Calculated properties

| crystal | symmetry | system | method | volume [Å³/atom] | expt. |
|---|---|---|---|---|---|
| Li2GeTeO6 | R3 | -1% biaxial strain in the (11-20) plane | PET-OMat-S (machine-learned potential) | 10 | - |
| VNbS2Se2 | P-6m2 | at 1.5 GPa | PBE+D3(BJ) | 18 | - |
| Pb5SiC2 | P3m1 | - | SevenNet-0 (machine-learned potential) | 24 | - |
| MnSeO4 (manganese selenate) | Cmcm | spins ferromagnetic | SCAN | 13 | MnSeO4 (Pnma): volume = 13.39 Å³/atom (diffraction) |
| ScAlO3 | C2/m | -2.25% uniaxial strain along [100] | DFT-PBEsol | 11 | unstrained ScAlO3 (Pnma): volume = 9.30 Å³/atom (283 K, diffraction) |
| Cs4PbI6 | R-3c | - | DFT-PBE | 54 | - |
| Ta2TiSi6 | C222 | - | MACE-MPA-0 (machine-learned potential) | 14 | - |
| IrCo2Pt | I-4m2 | +1% biaxial strain in the (100) plane | DFT-PBEsol | 13 | - |
| InAlN2 | P3m1 | +0.75% biaxial strain in the (0001) plane | DFT (LDA) | 13 | - |
| FeMn2CSn | P4/mmm | at 4 GPa | DFT-PBE | 11 | - |
| Ag2Se (silver selenide) | Fm-3m | +1.2% biaxial strain in the (001) plane | DFT-PBEsol | 21 | unstrained Ag2Se (P212121): volume = 19.86 Å³/atom (290 K, diffraction) |
| bcc aluminum | - | - | DFT (LDA) | 16 | Al (Fm-3m): volume = 16.60 Å³/atom (diffraction) |
| half-Heusler MnCoTe | - | - | revTPSS | 16 | - |
| CdMnSe2 | R-3m | - | DFT (LDA) | 20 | - |
| Li2PbAl | P4/mmm | - | PBE+D3 | 18 | - |
| 21R-silicon carbide | - | +4.5% uniaxial strain along [1-100] | SevenNet-l3i5 (machine-learned potential) | 11 | unstrained SiC (P3m1): volume = 10.33 Å³/atom (diffraction) |